Formula	Symmetry	Case	Functional	Remark	Result	measured
BeZnO2(11-20) surface	P3m1, no. 156	5.9 Å film	DFT (LDA)	-	E_vac − E_CBM 3.61 eV	-
Be3Zn3S4Se2	Cm	(010) surface, 11.2 Å film	DFT-PBEsol	doubtful: it includes the strain energy of another functional's geometry	γ_surf 0.66 J/m^2	-
Ge2SSe3	C2, no. 5	gallium-on-germanium substitution (Ga_Ge) (next to 2 S and 2 Se), 1 in 12	DFT-PBEsol	doubtful: the moment doesn't fit the electron count, so bands are partly filled on this k-mesh	total magnetic moment per cell 0.680 μ_B; largest local spin magnetic moment μ_spin 0.052 μ_B	-
VS2	R-3m, no. 166	-	DFT-r2SCAN	-	electronic DOS in a window of about ±0.2 eV centered on the Fermi energy 0.683 states/eV per atom; Fermi velocity averaged over the Fermi surface 3.327 10⁵ m/s	-
WMoS4	C2/m, no. 12	atomically thin sheet, 2 layers	HSE06@PBE	-	theoretical E_gap 1.80 eV	WMoS4 (alloy, P63/mmc): band gap 2.2 eV (1 layer, 300 K, scanning tunnelling spectroscopy)
AlTaO4	Pbcn	(010) surface, 5.6 Å film	DFT-PBEsol	-	E_vac − E_CBM 3.07 eV	-
Ba3NiTa2O9	P-3m1, no. 164	neutral tantalum interstitial (Ta_i), 30-atom cell	rSCAN	-	total magnetic moment per cell 2.92 μ_B; largest local spin magnetic moment μ_spin 1.608 μ_B	-
LiNbO3	-	film, in (10-11) orientation,, about 9 Å thick, with Se for the outermost O	DFT-PBE	-	theoretical lowest direct band-gap energy E_dir 2.171 eV	-
AuCrS2	R-3m, no. 166	-	DFT-HSE06	-	largest local spin magnetic moment μ_spin 3.101 μ_B	-
zincblende CdTe(110) surface	-	7.0 Å film	DFT-HSE06	-	E_vac − E_CBM 3.55 eV	CdTe (zinc blende, F-43m): electron affinity 4.28 eV (300 K)
cubic ZrN	-	neutral nitrogen interstitial (N_i), 32-atom cell	AM05	-	electronic DOS in a window of about ±0.4 eV centered on the Fermi energy 0.326 states/eV per atom	-
MgCdSe2	P3m1, no. 156	-	HSEsol	-	theoretical E_gap 2.14 eV	-
Ge4S3Se5	C2	-	PET-OMat-S (machine-learned potential)	-	compression modulus 17 GPa	-
Sr2H3I	P-3m1, no. 164	-	DFT-PBE	-	theoretical widest gap in the density of states around EF 2.069 eV; theoretical ε(lowest unoccupied) − ε(highest occupied) 2.069 eV	-
wolframite NiWO4	-	-	DFT-PBEsol	-	largest local spin magnetic moment μ_spin 1.507 μ_B	ordered moment 2.25 μB (for Ni, by neutron diffraction, on a single crystal)
Ba2ZrSnO6	I4/m, no. 87	-	DFT-PBE	-	lattice parameter a 5.940 Å; unit-cell parameter c 8.400 Å	-
SnPtSe4	P2/c, no. 13	atomically thin sheet, 1 layer	DFT-HSE06	-	E_vac − E_CBM 4.38 eV	-
InGaAlN3	P3m1, no. 156	neutral vacant indium site (Va_In) (site 2 of 2), 36-atom cell	DFT-HSE06	-	theoretical ε(lowest unoccupied) − ε(highest occupied) 0.568 eV; total magnetic moment per cell 2.998 μ_B; largest local spin magnetic moment μ_spin 0.545 μ_B	-
In2SeS	-	antimony-on-selenium substitution (Sb_Se) in a sheet, 1 in 8	DFT-HSE06	doubtful	E_vac − E_CBM 5.43 eV	-
bcc Pd	-	-	EAM (force field)	-	volume per atom 15.2 Å^3/atom	Pd (Fm-3m): volume 14.75 Å³/atom (diffraction)
CuSi2P3	P3m1, no. 156	selenium-on-phosphorus substitution (Se_P) (next to 4 Si), 1 in 12	DFT-PBE	-	electronic DOS in a window of about ±0.4 eV centered on the Fermi energy 0.391 states/eV per atom	-
CdSn2O3(100) surface	C2/m, no. 12	13.7 Å film	DFT-PBE	-	mean nearest-neighbor separation 2.163 Å; film thickness (nucleus to nucleus) 12.04 Å; shortest interatomic distance d_min 2.067 Å	-
MnFeP2	Pmn21	(010) surface, 5.2 Å film	DFT-PBEsol	-	net magnetization 0.84 Bohr magnetons per atom	-
B2 FeRh(110) surface	Pm-3m, no. 221	6.4 Å film	DFT-PBEsol	-	electronic DOS in a window of about ±0.2 eV centered on the Fermi energy 0.891 states/eV per atom; near-EF spin polarization -49.85 %; largest local spin magnetic moment μ_spin 3.228 μ_B	-
ZrTiO4	Pmc21	(110) surface, 7.2 Å film	DFT-PBE	-	γ_surf 0.36 J/m^2	-
SnSi4C5	R3m	neutral Sn vacancy, 40-atom cell	PBE0	doubtful: the moment doesn't fit the electron count, so bands are partly filled on this k-mesh	theoretical widest gap in the density of states around EF 0.473 eV; theoretical ε(lowest unoccupied) − ε(highest occupied) 0.000 eV; total magnetic moment per cell 1.5 μ_B; largest local spin magnetic moment μ_spin 0.380 μ_B	-
Heusler TiCo2Sn	Fm-3m	(110) surface, 6.5 Å film	DFT (LDA)	doubtful: it includes the strain energy of another functional's geometry	γ_surf 2.00 J/m^2	-
CaI2(001) surface	Pnnm, no. 58	13.7 Å film	DFT (LDA)	-	ionization energy 6.31 eV	-
chalcopyrite CdGeAs2(110) surface	I-42d, no. 122	4.2 Å film	DFT-PBE	-	E_vac − E_CBM 4.20 eV	-
cuprite Cu2O	-	neutral vacant copper site (Va_Cu), 24-atom cell, O-rich	SevenNet-l3i5 (machine-learned potential)	-	energy of formation -0.17 eV	-
pyrite-type PtSb2	Pa-3	neutral Pt vacancy, 24-atom cell, Pt-rich	DFT-PBEsol	-	energy of formation 3.25 eV	-
antifluorite Na2Se(110) surface	-	19.3 Å film	DFT (LDA)	doubtful: the cell isn't fully relaxed	E_vac − E_CBM 2.92 eV	-